First-principles data

Pb2GeBr6 (space group P-31m); r2SCAN+rVV10; ΔE_hull 40 meV atom⁻¹; E_coh per atom 2.98 eV/atom; ρ 5.36 g/cm³; heat of formation with spin-orbit effects included -0.787 eV/atom
orthorhombic RhRuV₂ (space group #38); DFT-r2SCAN; elastic stiffness constant C44 113 GPa; elastic stiffness constant C55 109 GPa; elastic stiffness constant C66 102 GPa
orthorhombic C₂CoSc (space group #38); DFT-r2SCAN; bulk modulus B 194 GPa
BaMg(CO3)2 (space group R-3c); DFT-r2SCAN; modulus of elasticity in shear 29.1 GPa; tensile modulus 77.7 GPa; Poisson's ratio σ 0.33; ρ 3.83 g/cm³; bulk modulus B 68.2 GPa; universal elastic anisotropy index 3.5 [observed: bulk modulus 66.2 GPa (single crystal, single-crystal X-ray diffraction in a diamond-anvil cell); BaMg(CO3)2 (norsethite, R32): density 3.838 g/cm³ (powder, X-ray density)]
FrCuF3 (space group I4/mcm); DFT-r2SCAN; electron DOS mass m_de 4.9 m_e; CB effective density of states at 300 K 2.7e+20 cm⁻³; gap to the next-higher conduction band in the same spin channel 0.02 eV; m_h* 4.8 m_e; valence band DOS mass 4.5 m_e; VB effective density of states at 300 K 2.4e+20 cm⁻³
trigonal FrCm(SO₄)₂ (space group #147); DFT-r2SCAN; energy separation to the next valence band of the same spin 0.06 eV
tetragonal Al₂SiZr (space group #139); DFT-r2SCAN; unscreened plasma frequency 4.79 eV; rms Fermi velocity ⟨v_F²⟩^(1/2) 6.05 ×10⁵ m/s; bulk resistivity × electron mean free path 13.6 ×10⁻¹⁶ Ω m²; minimum plasma energy ħω_p 4.48 eV; largest principal plasma frequency 5.35 eV; resistivity–mean free path product along the best axis 11.5 ×10⁻¹⁶ Ω m²
monoclinic Au₃Ga₈Y₃ (space group #12); DFT-r2SCAN; Ga 4p orbital occupancy per atom 2.2; E_F-referenced center of mass of the occupied Ga 4p partial DOS -3.74 eV
hexagonal BaAl(BO₃)F₂ (barium aluminum borate difluoride) (space group #176); DFT-r2SCAN; linear pressure coefficient of E_g 111 meV/GPa; calculated bandgap volume deformation potential α_V -8.28 eV; calculated hydrostatic deformation potential of the lowest direct gap (dE/d ln V) -8.08 eV; bulk modulus B 74.6 GPa
orthorhombic B₂ZnZr₂ (space group #65); DFT-r2SCAN; Bader partial charge averaged over Zr sites 1.51 e; Bader partial charge averaged over Zn sites -0.83 e; Bader partial charge averaged over B sites -1.10 e
rhombohedral Fe₃NiY₂ (space group #166); DFT-r2SCAN; net magnetic moment μ 1.05 μB per atom
monoclinic NpO₅U (space group #15); r2SCAN+U; unsigned on-site spin magnetic moment (U, w/ SOC) 0.72 μB; unsigned on-site spin magnetic moment (Np, w/ SOC) 1.65 μB
monoclinic CaO₆Pb₂Pu (space group #14); DFT-r2SCAN; unsigned on-site spin magnetic moment (Pu, w/ SOC) 1.76 μB; total spin magnetic moment with spin-orbit coupling 1.88 μB per formula unit
Sc3ZrC2Se2 (space group P3m1); DFT-r2SCAN; ε″ (interband, 0.5 eV) 3.9; ε″ (interband, 0.75 eV) 3.8; ε″ (interband, 1 eV) 0.01; ε″ (interband, 1.25 eV) 0.57; ε″ (interband, 1.5 eV) 5.6; ε″ (interband, 2 eV) 12
monoclinic In₃Ir₂La₃ (space group #12); DFT-r2SCAN; average atomic basin volume of lanthanum from Bader analysis 24.0 Å3; average atomic basin volume of iridium from Bader analysis 25.7 Å3; average atomic basin volume of indium from Bader analysis 29.2 Å3
monoclinic AlTi₃W (space group #12); DFT-r2SCAN; fractional change in magnetic moment per fractional change in volume 3.67; bulk modulus B 138 GPa